Computed values

rhombohedral Ti3B4C (R-3m); r²SCAN; V/N: 8.9 Å³ per atom
monoclinic LiReO4 (P2/c); r²SCAN; V/N: 11.0 Å³ per atom; vs experiment: LiReO4 (P-1): volume 14.47 Å³/atom (diffraction)
orthorhombic RbPd2As2 (Pnma); r2SCAN+rVV10; V/N: 24.3 Å³ per atom
monoclinic ordered Ga0.5Al0.5 (C2/m); r²SCAN; V/N: 19.6 Å³ per atom
orthorhombic KBiF6 (Pmn2_1); r2SCAN+rVV10; V/N: 17.2 Å³ per atom; vs experiment: KBiF6 (P-4c2): volume 17.33 Å³/atom (diffraction)
tetragonal LaIrSi3 (I4mm); LDA; V/N: 17.5 Å³ per atom; vs experiment: volume 18.04 Å³/atom (diffraction)
tetragonal ZrSiTe (P4/nmm); r2SCAN+D4; V/N: 22.6 Å³ per atom; vs experiment: volume 21.58 Å³/atom (diffraction)
tetragonal NaIr2Si2 (I4/mmm); r²SCAN; V/N: 16.2 Å³ per atom
orthorhombic GaTeCl (Pnnm); HSE06+D3; V/N: 27.8 Å³ per atom; vs experiment: volume 28.80 Å³/atom (diffraction)
α-Bi2O2(SeO3) (Aem2); HSE06; V/N: 16.5 Å³ per atom; vs experiment: volume 15.91 Å³/atom (293 K, diffraction)
SrPdAs2 (Cmcm); r2SCAN+rVV10; V/N: 23.9 Å³ per atom
monoclinic AlNbO4 (P2/c); r²SCAN; V/N: 10.0 Å³ per atom